Calculated properties

## trigonal W2MoReS8 (P3m1, trigonal), ε_[11-20] = -1.2%, uniaxial
PBE+D3(BJ) results
volume: 17.1 Å3/atom

## tetragonal Mn2Ga2Ge (P-4c2, tetragonal)
PBE results
volume: 15.1 Å3/atom

## tetragonal NiFe (P4/nmm, tetragonal), Cmme symmetry before relaxation
PET-OMat-S (machine-learned potential) results
volume: 11.2 Å3/atom
lab value: NiFe (P4/mmm): volume = 11.49 Å³/atom (diffraction)

## 4H-SiC (P63mc), at 8 GPa
PET-MAD-S 1.6+D3(BJ) (machine-learned potential) results
volume: 9.9 Å3/atom
lab value: SiC (R3m) at ambient pressure: volume = 10.36 Å³/atom (diffraction)

## orthorhombic cesium copper tribromide (CsCuBr3) (C222_1, orthorhombic)
r2SCAN results
volume: 31.4 Å3/atom
lab value: volume = 30.98 Å³/atom (diffraction)

## tetragonal ferrous sulfide (FeS) (P4/nmm, tetragonal)
rev-vdW-DF2 results
volume: 15.9 Å3/atom
lab value: volume = 16.98 Å³/atom (diffraction)

## orthorhombic Cd2SnMgO4 (Pmm2, orthorhombic), under biaxial strain of +1.6% in the (001) plane
PET-MAD-S 1.6 (machine-learned potential) results
volume: 15.7 Å3/atom

## thiospinel CoNi2S4 (Fd-3m), +1% biaxial strain in the (100) plane
PET-MAD-S 1.6 (machine-learned potential) results
volume: 14.6 Å3/atom

## hexagonal YTaP2Cl2 (P-6m2, hexagonal)
LDA results
volume: 19.0 Å3/atom

## orthorhombic RuNiGe2 (Pmc2_1, orthorhombic), under biaxial strain of +1.2% in the (001) plane
r2SCAN results
volume: 14.2 Å3/atom

## trigonal ordered Mg0.5Zn0.5O (P3m1, trigonal), at p = 1.5 GPa
vdW-DF-cx results
volume: 12.0 Å3/atom

## tetragonal Ca2HgH6 (I4/mmm, tetragonal)
PBEsol results
volume: 11.0 Å3/atom